{"compound": "ordered Mg₀.₇₅Zn₀.₂₅S₀.₂₅Te₀.₇₅", "space_group": "#160", "system": "constrained to the Cd₃ZnSTe₃ lattice", "method": "MACE-MPA-0 (machine-learned potential)", "remark": "without LO-TO splitting", "ω_max(Γ) [cm⁻¹]": 307}
{"compound": "galena (lead(II) sulfide)", "space_group": "#225", "method": "r²SCAN+rVV10", "remark": "without LO-TO splitting", "ω_max(Γ) [cm⁻¹]": 62, "experiment": "highest zone-centre phonon = 65.04 cm⁻¹ (300 K, zone-centre TO phonon)"}
{"compound": "LiNbOsGe (lithium niobium osmium germanide)", "space_group": "#216", "method": "N12", "remark": "without LO-TO splitting", "ω_max(Γ) [cm⁻¹]": 444}
{"compound": "Al₂AsSbO₈", "space_group": "#65", "method": "HSE", "remark": "without LO-TO splitting", "ω_max(Γ) [cm⁻¹]": 869}
{"compound": "TaRe₂S₅Se", "space_group": "#156", "method": "rVV10", "remark": "without LO-TO splitting", "ω_max(Γ) [cm⁻¹]": 375}
{"compound": "CaZn₂Al₂Se₆ (calcium zinc aluminum selenide)", "space_group": "#1", "method": "PET-OMAD-S (machine-learned potential)", "remark": "without LO-TO splitting", "ω_max(Γ) [cm⁻¹]": 374}
{"compound": "SiTe", "space_group": "Cmc21", "system": "-3% biaxial strain in the (010) plane, other dimensions held", "method": "HSE06+D3(BJ)", "remark": "without LO-TO splitting", "ω_max(Γ) [cm⁻¹]": 574}
{"compound": "SrAuH₃ (strontium gold hydride)", "space_group": "#160", "method": "LDA", "remark": "doubtful: it relaxed to a cell whose proportions differ from the given one's by over 8%; without LO-TO splitting", "ω_max(Γ) [cm⁻¹]": 1711}
{"compound": "intermetallic LaCu", "space_group": "#63", "method": "HSE", "remark": "without LO-TO splitting", "ω_max(Γ) [cm⁻¹]": 138}
{"compound": "La₂AgAuIn₂Ga₄", "space_group": "#5", "method": "r²SCAN", "remark": "without LO-TO splitting", "ω_max(Γ) [cm⁻¹]": 223}
{"compound": "intermetallic PdMn₈", "space_group": "#139", "system": "constrained to the PdNi₈ lattice", "method": "PET-OMat-S (machine-learned potential)", "remark": "without LO-TO splitting", "ω_max(Γ) [cm⁻¹]": 261}
{"compound": "Hf2TiN3", "space_group": "Immm", "method": "HSE", "remark": "without LO-TO splitting", "ω_max(Γ) [cm⁻¹]": 595}